First-principles data

## Sn5Ge4Si3 in P3m1, point defect Pb_Si (next to 3 Ge and 1 Sn), 1 in every 9 substituted
r2SCAN results
lattice constant a: 4.242 Å
lattice constant c: 21.17 Å
mean distance from the doped site to its 4 nearest neighbours: 2.802 Å
change in volume per atom: 1.878 %

## Sn2TaS4Se2 in Cm, 2D slab, 2L
LDA results
remark: doubtful: the cells may differ in a second way, such as a distortion that only some of them made, so their differences needn't come from the stated change
density of states within about 0.2 eV of the Fermi level: 0.222 states/eV per atom

## beta-MoMgO4
HISS results
calculated widest gap near the Fermi level: 6.118 eV
calculated gap between filled and empty levels: 6.118 eV
measured: optical gap 4.97 eV (the energy at which the edge's Urbach tails converge, from 100 to 500 K, by optical absorption, on a single crystal)

## Sn2ZrHf2Se10 in P-3m1, neutral point defect V_Se (site 4 of 5), 45 atoms per supercell, pure elements as reference
r2SCAN+rVV10 results
remark: doubtful: it includes the strain energy of another functional's geometry
formation energy: 3.5 eV